First-principles data

Q: What does PBEsol give for Sn2FeMn5 (space group Amm2)?
A: The mean atomic volume is 13.2 A^3/atom.

Q: What does MACE-MPA-0 (machine-learned potential) give for ZnMgGeO4 (space group I2_12_12_1) (+2.4% uniaxial strain along [010], other dimensions held)?
A: The strain energy is 2.755 meV/atom and the uniaxial tensile stress (negative in compression) is 2.972 GPa.

Q: What does SevenNet-0 (machine-learned potential) give for ordered Ru2Ge0.5Si0.5 (space group P-6m2) (remark: without LO-TO splitting)?
A: The ω_max(Γ) is 302 1/cm.

Q: What does r2SCAN give for FeAl3La4O12 (space group Im-3m)?
A: The magnetization M is 0.05 μB/atom.

Q: What does PBE give for Ba3NP (space group Pm-3m)?
A: The mean atomic volume is 31.8 A^3/atom.

Q: What does PBE give for Fe5Co2PdNi2 (space group P4/mmm) (+1.5% uniaxial strain along [001])?
A: The mean lateral strain ε_lat is -0.645 %.

Q: What does PBEsol give for scandium aluminate perovskite (space group Pnma)?
A: The density is 4.297 g cm⁻³, the average nearest-neighbor distance ⟨dNN⟩ is 1.926 Å, the length of lattice vector a is 5.224 Å, the b-axis lattice constant is 7.214 Å, the lattice constant c is 4.920 Å and the shortest Al nearest-neighbor distance is 1.885 Å.
In experiments on it, the density is 4.28 g/cm³ (perovskite) and a = 5.231, b = 7.2, c = 4.936 Å (293 K, diffraction, on the paper's own axes).

Q: What does r2SCAN give for TiSiC2 (space group P3m1)?
A: The density is 3.550 g cm⁻³, the average nearest-neighbor distance ⟨dNN⟩ is 1.939 Å, the length of lattice vector a is 3.189 Å, the lattice constant c is 15.93 Å and the average distance from the Ti site to its 4 nearest neighbors is 2.008 Å.

Task: estimate the LDA result for Ti2HfSiO8 (space group Pm) (-1.5% uniaxial strain along [010]).
Answer: strain energy 2.818 meV/atom and uniaxial tensile stress (negative in compression) -6.056 GPa

Task: estimate the PBE result for Lu2NAs (space group P3m1).
Answer: calculated band-gap energy 0.89 eV

Task: estimate the PBE result for lanthanum yttrium oxide (LaYO3) (space group P3m1).
Answer: calculated band-gap energy 4.04 eV

Q: What does PBEsol give for ZrHf2N4 (space group R3m)?
A: The elastic stiffness c13 is 149.7 GPa, the elastic stiffness c33 is 375.4 GPa, the elastic stiffness c44 is 81.43 GPa, the νH is 0.321, the speed of sound (longitudinal, polycrystalline) is 6.157 km/s and the polycrystalline shear wave velocity is 3.160 km/s.

Task: estimate the PBEsol result for Cr3Te4 (space group C2/m).
Answer: magnetization M 1.43 μB/atom
In the lab, Cr3Te4 (C2/m) shows a saturation moment per atom of 0.986 μB (monoclinic).

Q: What does rev-vdW-DF2 give for hexagonal boron nitride (+2% biaxial strain in the (0001) plane, other dimensions held)?
A: The calculated direct gap Eg,dir is 3.350 eV.
Experimentally, BN (hexagonal (layered), P63/mmc) has a smallest direct gap of 6.42 eV (film, 300 K, photocurrent excitation spectroscopy).

Q: What does r2SCAN give for VCrSr2O6 (space group Fm-3m)?
A: The calculated band gap on the k-point mesh, which may exceed the true gap (0 if below 0.1 eV) is 0.61 eV.

Task: estimate the rev-vdW-DF2 result for GeBi4Te7 (space group P-3m1) (+3% biaxial strain in the (0001) plane).
Answer: length of lattice vector a 4.527 Å, lattice constant c 23.29 Å, density 7.239 g cm⁻³, average nearest-neighbor distance ⟨dNN⟩ 3.114 Å, shortest Ge–neighbor distance in the first coordination shell 3.069 Å and longest Ge–X distance (X = first-shell neighbor) 3.069 Å
In the lab, unstrained GeBi4Te7 (P-3m1) shows a = 4.36, c = 23.92 Å (powder XRD). In the lab, unstrained GeBi4Te7 (hexagonal, P-3m1) shows a density of 7.61 g/cm³.